Simulation summary

## NiRh2Te4 (C2/m)
r2SCAN results
average volume per atom: 21.7 Å³/atom

## CuDySi₃ (I4mm, #107)
r2SCAN results
average volume per atom: 16.5 Å³/atom

## P₂SSi₆ (Pmma, #51)
r2SCAN results
average volume per atom: 23.2 Å³/atom

## C₂N₁₀Na₂Th₅ (P3̄m1, #164)
r2SCAN results
average volume per atom: 16.1 Å³/atom

## Zn3AsI3 (Cmc21)
r2SCAN results
average volume per atom: 31.2 Å³/atom

## F₆KKr₂P (Fm3̄m, #225)
r2SCAN results
average volume per atom: 18.8 Å³/atom

## AlClO (Pmmn, #59)
r2SCAN+D4 results
average volume per atom: 14.8 Å³/atom
measured: volume 16.71 Å³/atom (diffraction)

## Co₂Ge₂Tb (I4/mmm, #139)
LDA results
average volume per atom: 14.8 Å³/atom
measured: volume 16.00 Å³/atom (diffraction)

## As₄Ni₃Np₂ (Pm, #6)
r2SCAN results
average volume per atom: 17.5 Å³/atom

## Ca2TiS4 (Cmm2)
r2SCAN results
average volume per atom: 24.2 Å³/atom

## BaS₂Sn (P2₁/m, #11)
vdW-DF-cx results
average volume per atom: 28.4 Å³/atom
measured: BaS2Sn (P21/c): volume 28.57 Å³/atom (diffraction)

## BaLa3Sb2 (P4/nmm)
PBE results
average volume per atom: 35.6 Å³/atom

## KSr2Br5 (I4/mcm)
r2SCAN results
average volume per atom: 32.4 Å³/atom

## orthorhombic perovskite H₃MgNa
r2SCAN results
average volume per atom: 11.0 Å³/atom
measured: volume 11.38 Å³/atom (diffraction)

## Cu₂GaZn (P4/nmm, #129)
r2SCAN results
average volume per atom: 12.8 Å³/atom

## rocksalt AsCe
PBE results
average volume per atom: 26.8 Å³/atom
measured: volume 27.82 Å³/atom (diffraction)